DFT results

[GGA-PBEsol] SnSi3 (R3m): ρ_calc = 3.612 g/cm³, mean nearest-neighbor separation = 2.427 Å, a = 4.034 Å, unit-cell parameter c = 39.73 Å, average nearest-neighbor distance at the 4-coordinate Sn site = 2.541 Å
[GGA-PBEsol] Ga3N2As (P3m1): ρ_calc = 5.885 g/cm³, mean nearest-neighbor separation = 2.029 Å, a = 3.419 Å, unit-cell parameter c = 8.700 Å, average nearest-neighbor distance at the 4-coordinate N site = 2.026 Å
[GGA-PBE] AuCl6Cs2Y (Fm-3m, cubic): ρ_calc = 3.987 g/cm³, mean nearest-neighbor separation = 2.894 Å, a = 10.84 Å, average nearest-neighbor distance at the 12-coordinate Cs site = 3.833 Å
[PBE+D3(BJ)] SSeTi (P3m1, trigonal): ρ_calc = 4.553 g/cm³, mean nearest-neighbor separation = 2.449 Å, a = 3.415 Å, unit-cell parameter c = 5.737 Å, average nearest-neighbor distance at the 6-coordinate Ti site = 2.476 Å
[r²SCAN] Pb2NiWO6 (lead nickel tungstate) (Fm-3m, cubic), -1% uniaxial strain parallel to [001]: ρ_calc = 9.997 g/cm³, mean nearest-neighbor separation = 2.109 Å, minimum first-shell distance around Pb = 2.801 Å, maximum first-shell Pb–neighbour separation r_max = 2.820 Å, mean ε_trans = 0.343 %
[rev-vdW-DF2] Ga2NP (P-6m2, hexagonal): ρ_calc = 3.812 g/cm³, mean nearest-neighbor separation = 2.096 Å, a = 3.630 Å, average nearest-neighbor distance at the 3-coordinate Ga site = 2.096 Å
[GGA-PBE] CdPbSe2 (P3m1, trigonal): ρ_calc = 5.712 g/cm³, mean nearest-neighbor separation = 2.757 Å, a = 4.429 Å, unit-cell parameter c = 8.171 Å, mean first-shell distance at the Se site = 2.789 Å
[PBE+D3(BJ)] LaTe4V (P2/m, monoclinic): ρ_calc = 6.345 g/cm³, mean nearest-neighbor separation = 2.780 Å, a = 5.708 Å, b = 4.147 Å, unit-cell parameter c = 7.852 Å, lattice angle β of the conventional cell = 99.63 degrees
[GGA-PBEsol] TiO2 (titanium dioxide) (Pnma, orthorhombic): ρ_calc = 2.664 g/cm³, mean nearest-neighbor separation = 1.827 Å, b = 3.731 Å, unit-cell parameter c = 8.991 Å, shortest Ti–X distance (X any atom) = 1.774 Å; vs experiment: TiO2 (rutile, P42/mnm): density = 4.25 g/cm³
[r²SCAN] AsBiCoPd (Pmm2, orthorhombic): ρ_calc = 10.33 g/cm³, mean nearest-neighbor separation = 2.524 Å, a = 3.813 Å, b = 5.553 Å, unit-cell parameter c = 6.823 Å, average nearest-neighbor distance at the 6-coordinate Bi site = 2.707 Å
[GGA-PBE] zinc-blende gallium arsenide (F-43m, cubic): ρ_calc = 5.052 g/cm³, mean nearest-neighbor separation = 2.490 Å, a = 5.751 Å, average nearest-neighbor distance at the 4-coordinate As site = 2.490 Å; vs experiment: density = 5307 kg/m³ (cubic, single crystal), a = 5.653 Å (zincblende, 300 K)
[r2SCAN+D3(BJ)] Pt3Se2Te4 (C2/m), C2/m order with 39% unlike pairs: ρ_calc = 9.678 g/cm³, mean nearest-neighbor separation = 2.609 Å, a = 12.68 Å, b = 3.940 Å, unit-cell parameter c = 8.663 Å, lattice angle β of the conventional cell = 96.00 degrees
[r²SCAN] In3AlAs4 (Cm), Cm order with 46% unlike pairs: ρ_calc = 5.174 g/cm³, mean nearest-neighbor separation = 2.540 Å, a = 14.69 Å, b = 8.478 Å, unit-cell parameter c = 7.341 Å, lattice angle β of the conventional cell = 109.5 degrees
[PBE+D3(BJ)] PbAl2TiO6 (P-3m1): ρ_calc = 5.934 g/cm³, mean nearest-neighbor separation = 1.916 Å, a = 3.320 Å, unit-cell parameter c = 11.87 Å, average nearest-neighbor distance at the 6-coordinate Ti site = 2.067 Å
[GGA-PBEsol] MgLaAlO4 (I4mm): ρ_calc = 5.092 g/cm³, mean nearest-neighbor separation = 1.887 Å, a = 3.820 Å, unit-cell parameter c = 11.36 Å, mean first-shell distance at the Al site = 1.814 Å
[PBE+D3(BJ)] CGeOSn (P3m1, trigonal): ρ_calc = 6.152 g/cm³, mean nearest-neighbor separation = 2.033 Å, a = 3.241 Å
[GGA-PBEsol] CaZn2 (Imma): ρ_calc = 4.703 g/cm³, mean nearest-neighbor separation = 2.752 Å, a = 4.508 Å, b = 7.238 Å, unit-cell parameter c = 7.395 Å, average nearest-neighbor distance at the 16-coordinate Ca site = 3.302 Å; vs experiment: a = 4.591, b = 7.337, c = 7.667 Å (on the paper's own axes)
[GGA-PBEsol] CuNaO (I4/mmm, tetragonal): ρ_calc = 3.794 g/cm³, mean nearest-neighbor separation = 2.003 Å, a = 8.749 Å, unit-cell parameter c = 4.690 Å, average nearest-neighbor distance at the 4-coordinate Na site = 2.360 Å; vs experiment: a = 8.861, c = 4.666 Å (diffraction)
[r²SCAN] bcc niobium: ρ_calc = 8.596 g/cm³, mean nearest-neighbor separation = 2.857 Å, a = 3.299 Å, average nearest-neighbor distance at the 8-coordinate Nb site = 2.857 Å; vs experiment: density = 8.57 g/cm³ (at STP), a = 3.307 Å (bcc, 298 K)
[GGA-PBEsol] ordered Cd0.25Zn0.75O (Cm, monoclinic), P1-type order, 46% pairs of dissimilar atoms: ρ_calc = 6.016 g/cm³, mean nearest-neighbor separation = 1.998 Å, a = 10.72 Å, b = 6.643 Å, unit-cell parameter c = 7.856 Å, lattice angle β of the conventional cell = 132.7 degrees
[GGA-PBE] CoAs (cobalt arsenide) (Pnma, orthorhombic): ρ_calc = 8.275 g/cm³, mean nearest-neighbor separation = 2.307 Å, a = 5.316 Å, b = 3.472 Å, unit-cell parameter c = 5.821 Å, average nearest-neighbor distance at the 6-coordinate Co site = 2.413 Å; vs experiment: density = 8.22 g/cm³ (300 K), a = 5.286, b = 3.488, c = 5.867 Å (diffraction, on the paper's own axes)
[r²SCAN] cinnabar-type mercury selenide (P3_221, trigonal): ρ_calc = 8.336 g/cm³, mean nearest-neighbor separation = 2.516 Å, unit-cell parameter c = 9.901 Å; vs experiment: HgSe (sphalerite, F-43m): density = 8.25 g/cm³
[GGA-PBEsol] CHfNTi (R3m, rhombohedral): ρ_calc = 9.761 g/cm³, mean nearest-neighbor separation = 2.184 Å, a = 3.132 Å, unit-cell parameter c = 30.33 Å, average nearest-neighbor distance at the 6-coordinate Ti site = 2.183 Å
[GGA-PBEsol] CO8Si2Sn (P3m1, trigonal): ρ_calc = 2.493 g/cm³, mean nearest-neighbor separation = 1.533 Å, a = 5.279 Å, unit-cell parameter c = 8.689 Å, average nearest-neighbor distance at the 4-coordinate C site = 1.368 Å